| Formula | Symmetry | lab value | Method | Remark | Result |
|---|---|---|---|---|---|
| N5Ta4V | P63/mmc, #194 | - | r²SCAN | - | largest atomic moment 1.46 μB; magnetisation 0.00 T; size of the spin polarisation at Fermi level 0.0 %; lead of parallel spins over the best other order -114.3 meV per magnetic atom |
| Ba4Fe4O11 | Cmmm | - | r²SCAN | - | largest atomic moment 3.76 μB; magnetisation 0.00 T; lead of parallel spins over the best other order -161 meV per magnetic atom |
| KRh2Te2 | I4/mmm, #139 | - | r²SCAN | - | largest atomic moment 0.38 μB; magnetisation 0.08 T; size of the spin polarisation at Fermi level 22 %; lead of parallel spins over the best other order 0.0 meV per magnetic atom |
| CoMn2NiO6 | R3, #146 | - | r²SCAN+U | - | largest atomic moment 2.58 μB; magnetisation 0.12 T; lead of parallel spins over the best other order -59 meV per magnetic atom |
| FeMnO3 | C2, #5 | - | PBE+U | - | largest atomic moment 3.80 μB; magnetisation 0.00 T; lead of parallel spins over the best other order -125 meV per magnetic atom |
| tetragonal dimanganese boride | I4/mcm, #140 | - | r²SCAN | - | largest atomic moment 2.61 μB; magnetisation 0.03 T; size of the spin polarisation at Fermi level 39 %; lead of parallel spins over the best other order -277 meV per magnetic atom |
| europium(II) tetraborate | Pmn21, #31 | - | r²SCAN | the magnetic order is undecided | largest atomic moment 6.79 μB; magnetisation 0.81 T; lead of parallel spins over the best other order 0.0 meV per magnetic atom |
| EuAg5 | P6/mmm | - | r²SCAN | - | largest atomic moment 6.90 μB; magnetisation 0.67 T; size of the spin polarisation at Fermi level 33 %; lead of parallel spins over the best other order 11 meV per magnetic atom |
| IrNiO6Sr2 | R-3, #148 | - | r²SCAN+U | - | largest atomic moment 1.69 μB; magnetisation 0.00 T; lead of parallel spins over the best other order -12 meV per magnetic atom |
| FeNiPdPt | Pmmm, #47 | - | r²SCAN | - | largest atomic moment 3.47 μB; magnetisation 1.10 T; size of the spin polarisation at Fermi level 62 %; lead of parallel spins over the best other order 39 meV per magnetic atom |
| NiP2Rb2 | Immm, #71 | - | r²SCAN | the magnetic order is undecided | largest atomic moment 0.39 μB; magnetisation 0.09 T; size of the spin polarisation at Fermi level 76 %; lead of parallel spins over the best other order 2 meV per magnetic atom |
| Co3Cu2Mn8Ni3 | Pm-3m, #221 | - | r²SCAN | - | largest atomic moment 3.61 μB; magnetisation 2.15 T; size of the spin polarisation at Fermi level 15 %; lead of parallel spins over the best other order 103 meV per magnetic atom |
| LuMn4Si2 | P42/mnm, #136 | - | r²SCAN | - | largest atomic moment 3.28 μB; magnetisation 0.00 T; size of the spin polarisation at Fermi level 0.0 %; lead of parallel spins over the best other order -214 meV per magnetic atom |
| MnCr3S6 | R3 | - | r²SCAN | - | largest atomic moment 3.79 μB; magnetisation 0.87 T; size of the spin polarisation at Fermi level 100 %; lead of parallel spins over the best other order 16.2 meV per magnetic atom |
| Cs2NiFe(CN)6 | Fm-3m | - | r²SCAN+rVV10 | - | largest atomic moment 1.68 μB; magnetisation 0.09 T; lead of parallel spins over the best other order 0.0 meV per magnetic atom |
| O13Pd2Ta4 | P-1, #2 | - | r²SCAN | the magnetic order is undecided | largest atomic moment 0.20 μB; magnetisation 0.02 T; size of the spin polarisation at Fermi level 70 %; lead of parallel spins over the best other order 1 meV per magnetic atom |
| CoGaMnNi | F-43m, #216 | saturation moment per atom 1.117 μB (5 K, SQUID magnetometry) | r²SCAN | - | largest atomic moment 3.38 μB; magnetisation 1.25 T; size of the spin polarisation at Fermi level 66 %; lead of parallel spins over the best other order 134 meV per magnetic atom |
| BrClEu | Pnma, #62 | - | r²SCAN | - | largest atomic moment 6.89 μB; magnetisation 1.01 T; lead of parallel spins over the best other order 1 meV per magnetic atom |
| Fe2GaMoO6 | R3, #146 | - | r²SCAN+U | - | largest atomic moment 3.94 μB; magnetisation 0.77 T; lead of parallel spins over the best other order -190.8 meV per magnetic atom |
| CaMn2P2 | P-3m1, #164 | ordered moment 4.2 μB (single crystal, for Mn, 6 K, single-crystal neutron diffraction) | r²SCAN | - | largest atomic moment 3.84 μB; magnetisation 0.00 T; lead of parallel spins over the best other order -407 meV per magnetic atom |
| molybdenum(III) fluoride | Im-3, #204 | MoF3 (distorted ReO3 type, R-3c): ordered moment 3 μB (for Mo) | r²SCAN | - | largest atomic moment 1.19 μB; magnetisation 0.00 T; lead of parallel spins over the best other order -168 meV per magnetic atom |
| Cs2CaVF6 | Fm-3m | - | r²SCAN | - | largest atomic moment 2.29 μB; magnetisation 0.00 T; lead of parallel spins over the best other order 0.0 meV per magnetic atom |
| Co3PtO6 | R3 | - | r²SCAN+U | - | largest atomic moment 2.43 μB; magnetisation 0.59 T; size of the spin polarisation at Fermi level 100 %; lead of parallel spins over the best other order 35 meV per magnetic atom |
| N3NiTi5 | P4/mmm, #123 | - | r²SCAN | - | largest atomic moment 0.66 μB; magnetisation 0.28 T; size of the spin polarisation at Fermi level 11 %; lead of parallel spins over the best other order 11 meV per magnetic atom |
| Mg2Ni3O5 | R-3m, #166 | - | r²SCAN | - | largest atomic moment 1.61 μB; magnetisation 0.26 T; lead of parallel spins over the best other order -112 meV per magnetic atom |
| Tm3SiC | Cmcm | - | r²SCAN | 4f moments left out | largest atomic moment 0.12 μB; magnetisation 0.13 T; size of the spin polarisation at Fermi level 26 % |
| CsTiVF6 | Imma | - | r²SCAN | - | largest atomic moment 2.17 μB; magnetisation 0.32 T; lead of parallel spins over the best other order 9 meV per magnetic atom |
| IrMn3N | P-4m2, #115 | - | PBE | - | largest atomic moment 2.36 μB; magnetisation 0.00 T; size of the spin polarisation at Fermi level 0.0 %; lead of parallel spins over the best other order -252 meV per magnetic atom |
| BaCo2O4 | Cmc21 | - | r²SCAN+U | - | largest atomic moment 2.72 μB; magnetisation 0.00 T; lead of parallel spins over the best other order -262 meV per magnetic atom |
| As2CrTi | P-3m1, #164 | - | PBEsol | - | largest atomic moment 2.26 μB; magnetisation 0.00 T; size of the spin polarisation at Fermi level 0.0 %; lead of parallel spins over the best other order -30 meV per magnetic atom |
| NiWO4 | P2/c | ordered moment 2.25 μB (for Ni, by neutron diffraction, on a single crystal) | r²SCAN | - | largest atomic moment 1.63 μB; magnetisation 0.00 T; lead of parallel spins over the best other order -16 meV per magnetic atom |
| KNaNi2O4 | Cm, #8 | - | r²SCAN+U | - | largest atomic moment 1.01 μB; magnetisation 0.00 T; lead of parallel spins over the best other order -5 meV per magnetic atom |